DFT results

MnPd5 [Amm2], +1.5% uniaxial strain along [100]
functional: DFT-HSE06
remark: doubtful: the result may have an error that comes from the set-up or the analysis
maximum local spin moment: 4.481 μB

LiAu₂Al [Fm3̄m]
functional: DFT-PBEsol
remark: doubtful
theoretical density: 11.73 g/cm³

Co₃Pd₂Pt₃ [P3m1]
functional: MACE-MPA-0 (machine-learned potential)
C44: 48.46 GPa
Poisson's ratio (Hill): 0.344
longitudinal sound speed in the polycrystalline material: 4.540 km s⁻¹
shear sound speed (polycrystalline): 2.211 km s⁻¹
θ_D from the mean sound velocity: 305.6 K

MoAu3 [I4/mmm]
functional: DFT-r2SCAN
electronic density of states near the Fermi level (within about 0.2 eV): 0.708 states/eV per atom
mean Fermi velocity ⟨v_F⟩: 3.171 10⁵ m/s
spin polarisation near the Fermi level: 27.44 %
maximum local spin moment: 2.192 μB

AuBiS [P1], using the CuBiS cell parameters
functional: TM
electronic density of states near the Fermi level (within about 0.2 eV): 0.063 states/eV per atom

Ir₇Zn [Fm3̄m]
functional: rMS-RPBEl
remark: doubtful
electronic density of states near the Fermi level (within about 0.2 eV): 0.743 states/eV per atom

Hf₃Pt [Pm3̄n]
functional: DFT-PBEsol
formation energy per atom: -0.6 eV per atom

InRhCo₂C [P4/mmm]
functional: rSCAN
remark: doubtful: a missing or small moment may come from starting with too little spin, or none
mean atomic volume: 12 Å³/atom

PbSi₄O₉ [P6̄c2]
functional: LAK
remark: doubtful: it includes the strain energy of another functional's geometry
formation energy per atom: -2.8 eV per atom

ZrIr₆Al [P4/mmm]
functional: DFT-r2SCAN
C33: 399.1 GPa
C44: 192.1 GPa
Poisson's ratio (Hill): 0.305
longitudinal sound speed in the polycrystalline material: 5.139 km s⁻¹
shear sound speed (polycrystalline): 2.720 km s⁻¹
θ_D from the mean sound velocity: 368.9 K

MgYRh₂Sn₂ [P3̄m1], using the MgYRh₂Ge₂ cell parameters
functional: WC
electronic density of states near the Fermi level (within about 0.2 eV): 0.419 states/eV per atom

barium zinc oxide (BaZnO₂) [P3₁21], +1% [0001] uniaxial strain
functional: MACE-MPA-0 (machine-learned potential)
mean atomic volume: 18 Å³/atom
experiment: unstrained BaZnO2 (P3121): volume 17.00 Å³/atom (diffraction)

YNi₃Si₂ [P6/mmm]
functional: DFT-HSE06
computed band gap: 0.0 eV

MnPd₂PtNi₄ [P4/mmm]
functional: DFT-PBEsol
C11: 282.0 GPa
C12: 166.8 GPa
C13: 165.7 GPa
C33: 256.2 GPa
C44: 122.8 GPa
Poisson's ratio (Hill): 0.310

sodium metatantalate (NaTaO₃) [Pm3̄m], using the NaUO₃ cell parameters
functional: PBEsol+U
remark: doubtful
effective mass of electrons: 0.46 m_0

Bi2SbTe3 [P-3m1], -1.5% uniaxial strain along [0001]
functional: vdW-DF3-opt1
total energy per atom referenced to zero strain: 0.957 meV per atom
uniaxial stress (tension positive): -0.541 GPa